Comparing methods with experiment: thermal expansion at 300 K

antifluorite Mg2Ge: calculated: PBEsol 15.38 10⁻⁶/K; r2SCAN 14.3 10⁻⁶/K; PET-OMAD-S (machine-learned potential) 20.56 10⁻⁶/K | experiment: 15 10⁻⁶/K (300 K, quoted from Chung et al.); 14.6 10⁻⁶/K (300 K, X-ray)
hexagonal La2O2S: calculated: PBEsol 9.007 10⁻⁶/K; r2SCAN 9.4 10⁻⁶/K; PET-OMAD-S (machine-learned potential) 8.531 10⁻⁶/K | experiment: 6 10⁻⁶/K (hexagonal, single crystal, along c); 3 10⁻⁶/K (hexagonal, single crystal, in the basal plane)
rock-salt BaO: calculated: r2SCAN 15.2 10⁻⁶/K; PBE 18.24 10⁻⁶/K; LDA 12.48 10⁻⁶/K | experiment: 17.8 10⁻⁶/K (B1, 293 to 1148 K); 12.8 10⁻⁶/K (NaCl type, mean coefficient on heating, labelled alpha-1000)
L12 LaPb3 (Pm-3m): calculated: PET-OMAD-S (machine-learned potential) 25.49 10⁻⁶/K; r2SCAN 19.24 10⁻⁶/K; PBEsol 17.39 10⁻⁶/K | experiment: 17.7 10⁻⁶/K (298 K, thermal expansion measured between 77 and 900 K)
LiNbO3-type LiTaO3: calculated: PET-OMAD-S (machine-learned potential) 10.93 10⁻⁶/K; r2SCAN 11.3 10⁻⁶/K; PBEsol 11.04 10⁻⁶/K | experiment: 4.2 10⁻⁶/K (along c, 300 K); 16.1 10⁻⁶/K (single crystal, along a, 273 to 383 K); 4.1 10⁻⁶/K (single crystal, along c); 16.2 10⁻⁶/K (single crystal, along a)
otavite (CdCO3) (R-3c): calculated: PBEsol 8.248 10⁻⁶/K; PET-OMAD-S (machine-learned potential) 10.24 10⁻⁶/K; r2SCAN 7.372 10⁻⁶/K | experiment: 19 10⁻⁶/K (along c); -2.13 10⁻⁶/K (along a); 18.98 10⁻⁶/K (calcite type, along c, 298 K); -5.6 10⁻⁶/K (otavite, along a, 293 to 593 K)
alpha-LiIO3: calculated: PET-OMAD-S (machine-learned potential) 25.29 10⁻⁶/K; PBEsol 29.01 10⁻⁶/K | experiment: 48 10⁻⁶/K (along c, 298 K); 28 10⁻⁶/K (in the basal plane, 298 K)
6H-SiC (P63mc): calculated: r2SCAN 2.5 10⁻⁶/K; PET-OMAD-S (machine-learned potential) 2.349 10⁻⁶/K; PBEsol 2.292 10⁻⁶/K | experiment: 4.5 10⁻⁶/K (6H); 4.7 10⁻⁶/K (6H); 4.3 10⁻⁶/K (6H); 4.8 10⁻⁶/K (6H)